Benchmark for Na2Ca3Si6O16 (P-1)

Volume: calculated: DFT-r2SCAN 13.27 Å³/atom | experiment: 12.95 Å³/atom (diffraction)
Formation energy: calculated: DFT-r2SCAN -3.064 eV/atom | experiment: -8363.8 kJ/mol, or -3.2106 eV/atom (formation enthalpy, 298 K)